Computed values

Within MACE-MPA-0 (machine-learned potential), YWB4 (Pbam) is found to have a ΔEf of -0.59 eV atom⁻¹.

Within PBEsol, the Vac_Pt[0] defect (site 2 of 5) in Au3 Pt12 V1 (P4/mmm, no. 123) (32-atom supercell) is found to have a density of states within about 0.4 eV of the Fermi energy of 1.129 states/eV per atom.

Within optB88-vdW, the S_Br defect in Br6 Hf1 V1 (P-31m, no. 162) (1 in every 18 substituted) is found to have a net magnetic moment of the simulation cell (spin only) of 8 μ_B and a maximum spin magnetic moment on a single atom of 2.554 μ_B.

A 2D slab of germanium phosphide (GeP) (R-3m, no. 166) (4-layer-thick film) was studied in HISS, where its theoretical E_gap equals 0.85 eV. When bulk GeP (C2/m) is measured, the band gap is 0.9 eV.

Within HISS, Bi1 Ir2 O6 (P-31m, no. 162) (remark: not the ground state; doubtful: this method may have relaxed the cell to another structure than the given one) is found to have a theoretical E_gap of 0.00 eV.

Ga1 In1 S2 (0 1 0) (P21/m, no. 11) (11.0 Å thick layer) was studied in vdW-DF3-opt1, where its theoretical E_gap equals 1.24 eV.

Ac1 Ba1 I1 O2 (I4mm, no. 107) was studied in r2SCAN, where its single-crystal elastic constant C44 equals 10.08 GPa, its isotropic Poisson ratio (VRH) equals 0.275, its longitudinal wave speed cL in a polycrystal equals 3.064 km s⁻¹, its polycrystalline shear wave velocity equals 1.708 km s⁻¹ and its Debye temperature (elastic) equals 187.8 K.

A 2D slab of Hf5 S6 Se4 (C2/m, no. 12) (2-layer-thick film) was studied in HISS, where its CBM depth below vacuum equals 4.90 eV.